Calculated properties

(100) ordered Sn$_{0.25}$Ge$_{0.75}$O$_{2}$ surface [Cmmm, no. 65] / DFT (r2SCAN) / ionisation energy: 7.81 eV
MgAl$_{2}$SnAs$_{4}$ [I$\bar{4}$, no. 82] / DFT (r2SCAN) / heat of formation: -0.51 eV/atom
Cu2S [P63/mmc] / HSE06+D3 / volume per atom: 14.2 Å^3/atom; vs lab value: Cu2S (P43212): volume = 15.02 Å³/atom (diffraction)
MgIn$_{2}$Te$_{4}$ [I$\bar{4}$, no. 82] / DFT (PBEsol) / calculated energy gap: 1.14 eV
(2$\bar{1}$0) Fe$_{2}$Cr$_{4}$O$_{15}$ surface [P1, no. 1] / r²SCAN+U+rVV10 / surface energy per unit area: 0.40 J m-2
(10$\bar{1}$) CaPb$_{2}$S$_{3}$ surface [C2/m, no. 12] / r²SCAN+rVV10 / ionisation energy: 4.58 eV
(010) orthorhombic HgO surface / r²SCAN+rVV10 / surface energy per unit area: 0.38 J m-2
(10$\bar{1}$) Ti$_{6}$Ru$_{6}$OsAl surface [C2/m, no. 12] / DFT (r2SCAN) / surface energy per unit area: 3.12 J m-2
Sr$_{21}$Gd$_{2}$O$_{24}$ [P2/m, no. 10] / DFT (r2SCAN) / mass per unit volume: 5.20 g/cc / E$_{hull}$ (compound itself excluded from the hull): 19 meV atom⁻¹ / cohesive energy per atom: 5.46 eV/atom
K$_{5}$La$_{4}$HO$_{8}$ [P$\bar{1}$, no. 2] / hybrid DFT (HSE06) / calculated energy gap: 4.18 eV
Ge$_{11}$Se$_{20}$F$_{4}$ [P$\bar{4}$, no. 81] / r²SCAN+rVV10 / bulk elastic modulus: 19 GPa
LuRhO3 [Pnma] / hybrid DFT (HSE06) / calculated energy gap: 2.76 eV; vs lab value: band gap = 2.2 eV (perovskite, approximate value)